First-principles data

[AM05] Sc6RuSe2 in P-62m: density of states within about 0.2 eV of the Fermi level = 1.002 states/eV per atom
[sX-LDA] Rb2ZnSnTe4 in I-42m: electron effective mass = 0.36 m_e
[LAK] AsSnPS6 in R3 (remark: doubtful: it includes the strain energy of another functional's geometry): formation energy = -0.1 eV/atom
[r²SCAN] RbKCu4Cl4I2 in Pm, +1.5% biaxial strain parallel to (100): electron effective mass = 0.40 m_e
[r²SCAN] RhPtAgAl in F-43m, at a pressure of 10 GPa: density of states within about 0.2 eV of the Fermi level = 0.526 states/eV per atom, mean Fermi velocity = 4.858 10⁵ m/s
[HSE06] KClF6 in R-3m: lattice constant a = 5.423 Å, lattice constant c = 14.87 Å, density = 2.480 g/cm³, mean distance to the nearest neighbour = 1.934 Å
[PBEsol+D3(BJ)] Pb3STe2 in P3m1: electron effective mass = 0.32 m_e
[PBEsol] Cd5STe4 in Imm2: formation energy = -0.4 eV/atom
[PBEsol] WAlO4 in C2/m: formation energy = -2.6 eV/atom
[HSE06] Zr3Ta5N8 in Amm2: density of states within about 0.4 eV of the Fermi level = 0.268 states/eV per atom
[PBEsol] MgAgZn2Te4 in Ama2: density of states within about 0.4 eV of the Fermi level = 0.384 states/eV per atom, shear modulus (Hill average) = 11.46 GPa, Young's modulus (Hill average) = 31.73 GPa, Poisson's ratio (Hill average) = 0.385, longitudinal speed of sound in a polycrystal = 3.362 km/s, transverse speed of sound in a polycrystal = 1.456 km/s
[PBEsol] B2Sb3N4P in I-4m2: volume = 13 Å³/atom
[r²SCAN] Ag3AuIn8 in I4/m: formation energy = -0.1 eV/atom
[PBEsol] PtZnPb2O6 in R3, R3 chemical order, 68% hetero-pairs: lattice constant a = 5.605 Å, lattice constant c = 13.95 Å, density = 10.12 g/cm³, mean distance to the nearest neighbour = 2.076 Å
[r²SCAN] CdBiAsO5 in P-1, +3% biaxial strain parallel to (001): longest distance from O to its first shell of neighbours = 2.456 Å, strain normal to the (001) plane = -1.786 %
[HSE12s] InAlPSb in P21/m, (001) plane strained biaxially by +2%, remaining dimensions unchanged: theoretical band gap = 0.0 eV
[r²SCAN+rVV10] SnS in P21/m, on the lattice of SnSe (remark: doubtful): electron effective mass = 0.27 m_e [expt.: unstrained SnS (orthorhombic, Pnma): electron mass = 0.45 m_e (density-of-states)]
[optPBE-vdW] BaLi4Se3 in Cmcm: hole mass (harmonic mean over directions) = 0.710 m_e
[HSE06] Zr2Au2C in R-3m: volume = 17 Å³/atom
[MACE-MPA-0 (machine-learned potential)] HfSn3S7Se in R3m: shear modulus (Hill average) = 22.09 GPa, Young's modulus (Hill average) = 55.05 GPa, elastic constant C11 = 73.34 GPa, elastic constant C12 = 22.42 GPa, elastic constant C13 = 15.65 GPa, elastic constant C33 = 71.70 GPa
[r²SCAN] MgZnPbTiO6 in R3 (remark: doubtful): electron effective mass = 0.53 m_e
[PBEsol] Na2FeC5N6H4O3 in Pnnm, -1% biaxial strain in the (001) plane: lattice constant a = 5.968 Å, lattice constant b = 12.05 Å, lattice constant c = 15.63 Å, density = 1.762 g/cm³, mean distance to the nearest neighbour = 1.256 Å, shortest distance from Na to its first shell of neighbours = 2.454 Å [expt.: Na2FeC5N6H4O3 (Pnnm): a = 6.207, b = 11.915, c = 15.583 Å (293 K, diffraction, on the paper's own axes); unstrained Na2FeC5N6H4O3 (Pnnm): density = 1.7 g/cm³]
[r²SCAN] ZrNbC2 in P-6m2, at a pressure of 5 GPa: density of states within about 0.2 eV of the Fermi level = 0.492 states/eV per atom, mean Fermi velocity = 4.546 10⁵ m/s
[HSE06] MnPd in P4/mmm, at a pressure of 6 GPa (remark: not the ground state): theoretical band gap = 0.0 eV
[PET-MAD-S 1.6 (machine-learned potential)] Mg2Ge2BiSb3 in C2: volume = 32 Å³/atom
[HSE06] In4AlSb4As in I-4m2: theoretical smallest direct gap = 0.514 eV
[TM] Zr2SeS in Ama2: density of states within about 0.4 eV of the Fermi level = 0.591 states/eV per atom
[HSE06+BSE] LuSbO3 in R3m (remark: doubtful): binding energy of the lowest direct exciton = 0.646 eV, energy of the lowest bright exciton = 4.324 eV, refractive index at 589 nm with excitons = 2.069
[r²SCAN] BaAg2AlTe4 in I-42m: formation energy = -0.7 eV/atom
[PBEsol] Ti4NbW3Cu4 in Pmm2: density of states within about 0.4 eV of the Fermi level = 0.664 states/eV per atom, energy relative to the I4mm order = 2.040 meV/atom
[r²SCAN] C4H12Cl2CoN20 in P4nc (remark: doubtful): hole mass (harmonic mean over directions) = 1.583 m_e
[PBEsol] B7As3Bi4 in R3m: formation energy = 0.6 eV/atom